Calculated properties

PBE predicts that Pt3Pb2TeS in R3m (+0.75% biaxial strain in the (0001) plane) has a strain normal to the (0001) plane of -0.683 %.
PBE+U predicts that the magnesium iridium nickel oxide Mg₂IrNiO₆ in P2₁/c has a volume of 10 Å³ per atom.
PBE gives Cs2SnCdI6 in P4/m a formation energy of -1.1 eV per atom.
MACE-MPA-0 (machine-learned potential) predicts that ordered ScIn₀.₅Ga₀.₅O₃ in R3 (under biaxial strain of -1.5% in the (10-10) plane) has a volume of 12 Å³ per atom.
PET-OMat-S (machine-learned potential) gives ordered Cd₀.₇₅Hg₀.₂₅S₀.₂₅Te₀.₇₅ in P3m1 a formation energy of -0.4 eV per atom.
PBE gives B2 MgAu in Pm-3m (+1.5% biaxial strain in the (111) plane) a volume of 18 Å³ per atom. In the lab, unstrained MgAu (Pm-3m) shows a volume of 17.48 Å³/atom (diffraction).
PBE+D3(BJ) gives Al₃As₂Sb in I-4m2 an electron effective mass of 0.14 electron masses.
PBE gives the rubidium scandium silver chloride Rb₂ScAgCl₆ in P4/mmm (uniaxial strain ε = +2% along [110]) (remark: doubtful) an electron effective mass of 3.37 electron masses.
SevenNet-0 (machine-learned potential) predicts that Rh2O3(II)-type In₂O₃ has a formation energy of -1.6 eV per atom. In experiments on In2O3 (C-M2O3 type, Ia-3), the formation enthalpy is -926 kJ/mol (298 K).
LDA predicts that L12 Fe₃Al in Pm-3m (spin-unpolarized) (remark: doubtful: it includes the strain energy of another functional's geometry) has an energy relative to the ferromagnetic start of 367.6 meV per Fe atom.
PBE predicts that NbMoCo6 in P-6m2 (-3.6% uniaxial strain along [11-20], other dimensions held) has a mean distance to the nearest neighbour of 2.424 Å, a shortest distance from Nb to its first shell of neighbours of 2.474 Å and a longest distance from Nb to its first shell of neighbours of 2.568 Å.
PBEsol gives LaSbIn₂O₆ in P-3m1 (1.5 GPa) a lattice constant a of 3.731 Å, a lattice constant c of 12.33 Å, a density of 6.551 g/cm³, a mean distance to the nearest neighbour of 2.160 Å, a shortest distance from In to its first shell of neighbours of 2.090 Å and a longest distance from In to its first shell of neighbours of 2.154 Å.
EAM (force field) gives Fe5Co4Pd in P4/mmm (remark: doubtful: it relaxed to a cell whose proportions differ from the given one's by over 8%) an elastic constant C44 of 118.9 GPa, a Poisson's ratio (Hill average) of 0.347, a longitudinal speed of sound in a polycrystal of 5.483 km/s, a transverse speed of sound in a polycrystal of 2.653 km/s and an elastic Debye temperature of 390.9 K.
r2SCAN predicts that ordered In₀.₇₅Ga₀.₂₅As₀.₅Sb₀.₅ in Cm (under biaxial strain of +1.2% in the (010) plane) has a lattice constant a of 14.77 Å, a lattice constant b of 4.369 Å, a lattice constant c of 7.738 Å, a density of 5.455 g/cm³, a mean distance to the nearest neighbour of 2.621 Å and a shortest distance from In to its first shell of neighbours of 2.654 Å.
LDA gives LiLaBi2O7 in I-4m2 a volume of 14 Å³ per atom.
HSE06 predicts that zinc-blende CdS in F-43m has a calculated band gap of 2.0 eV. Experiment gives it a band gap of 2.4 eV (sphalerite).